DFT results

At the PBEsol level, a neutral Co vacancy in B20 CoSi [P213] (32-atom cell) shows a calculated gap between filled and empty levels of 0.000 eV.

According to PBE, thallium gallium selenide(100) surface [#140] (film 7.8 angstroms in thickness) has a calculated band gap of 0.84 eV. Experiment gives bulk TlGaSe2 (monoclinic, C2/c) a band gap of 1.95 eV (indirect).

At the PBE level, rocksalt baria(001) surface (film 16.8 angstroms in thickness) shows an ionization energy of 3.09 eV. Experimentally, BaO (Fm-3m) has an ionisation energy of 5 eV (photoemission threshold).

According to PBE, wurtzite ZnS [P63mc] has a formation energy of -0.82 eV/atom. In experiments on ZnS (F-43m), the formation enthalpy is -206.1 kJ/mol, or -1.068 eV/atom.

According to PBE, the (110) surface of anatase TiO2 [I41/amd] (12.0 Å film) has a calculated smallest direct gap of 2.210 eV. Measurements on bulk TiO2 (anatase, I41/amd) find a smallest direct gap of 3.5 eV.

According to LDA, a 2D form of Sn3S2Se4 [#8] (1L) has a cleavage energy of 0.22 J/m2.

At the HSE06@PBE level, a 2D form of 2H-tungsten(IV) sulfide (2-layer slab) shows a calculated band gap of 1.97 eV. In experiments on WS2 (2H, P63/mmc), the optical gap is 1.99 eV (monolayer, film, photoluminescence).

At the r²SCAN+rVV10 level, a 2D form of Sn2SSe3 [#6] (1L) shows a calculated smallest direct gap of 1.163 eV.

According to HSE06@PBE, TeSe(100) surface [#5] (film 22.3 angstroms in thickness) has an electron affinity of 4.65 eV.

According to PBE+D3(BJ), neutral S on the Se site in Ga2SeS [#187] (32-atom host supercell, chemical potentials taken from the elemental phases) has a formation energy of -0.38 eV.

At the PBE level, 4H-germanium(0001) surface (6.7 Å layer with hydrogen surface passivation) shows an electron affinity of 4.08 eV.

At the PBEsol level, tetragonal barium lead oxide shows a lattice constant a of 5.993 Å and a lattice constant c of 8.713 Å.

At the LDA level, Hg2PBr(11-20) surface [#160] (film 6.5 angstroms in thickness) shows an electron affinity of 4.18 eV.

According to PW91, Li2SbNbO6(010) surface [#38] (film 13.3 angstroms in thickness) has an electron affinity of 6.05 eV.

At the PET-OMAD-S (machine-learned potential) level, indium gallium aluminum arsenide (In2GaAlAs4) [#8] shows a bulk modulus of 59 GPa.

At the PBE level, the (100) surface plane of tungsten ruthenium oxide (WRuO4) [#65] (film 6.8 angstroms in thickness) (remark: doubtful) shows a density of states within about 0.2 eV of the Fermi level of 0.754 states/eV per atom.